Calculated properties

BaBr<sub>2</sub>F (C2/c); hybrid DFT (HSE06); calculated energy gap 3.3 eV
AuScO2 (R-3m); DD-r2SCANH with spin-orbit coupling; calculated energy gap 3.0 eV
AlI<sub>2</sub>Cl (Cmc2<sub>1</sub>); r2SCAN+D4; calculated energy gap 3.9 eV
Na<sub>2</sub>Sr<sub>3</sub>O<sub>4</sub> (R-3m); hybrid DFT (HSE06); calculated energy gap 4.7 eV
AgAlS<sub>2</sub> (P-4m2); DFT (r2SCAN); calculated energy gap 2.1 eV; vs experiment: AgAlS2 (I-42d): band gap = 3.13 eV (single crystal, room-temperature gap)
α-GeSe (Pnma); HSE06 with spin-orbit coupling; calculated energy gap 0.2 eV; vs experiment: band gap = 1.16 eV (orthorhombic)
WO<sub>2</sub>I<sub>2</sub> (C2/c); hybrid DFT (HSE06); calculated energy gap 0.3 eV
Ga<sub>2</sub>(NH<sub>2</sub>)Cl<sub>4</sub> (P1); hybrid DFT (HSE06); calculated energy gap 4.8 eV
Ba(N<sub>3</sub>)<sub>2</sub> (C2/m); hybrid DFT (HSE06); calculated energy gap 3.8 eV
K<sub>2</sub>Sn<sub>2</sub>BiAs (Pmc2<sub>1</sub>); hybrid DFT (HSE06); calculated energy gap 0.5 eV
Si<sub>3</sub>P<sub>2</sub> (C2/m); DD-r2SCANH; calculated energy gap 0.6 eV
Ag<sub>2</sub>CuPSe<sub>4</sub> (Pmn2<sub>1</sub>); hybrid DFT (HSE06); calculated energy gap 1.3 eV
hexagonal SrNiO<sub>3</sub> (P6<sub>3</sub>/mmc); hybrid DFT (HSE06); calculated energy gap 3.0 eV
Ca2InTa3O10 (P4/mmm); DD-r2SCANH with spin-orbit coupling; calculated energy gap 3.4 eV
PbZn<sub>2</sub>PI<sub>3</sub> (Amm2); hybrid DFT (HSE06); calculated energy gap 1.4 eV
Cs<sub>2</sub>AgIrF<sub>6</sub> (Fm-3m); DD-RSH-CAM with spin-orbit coupling; calculated energy gap 6.3 eV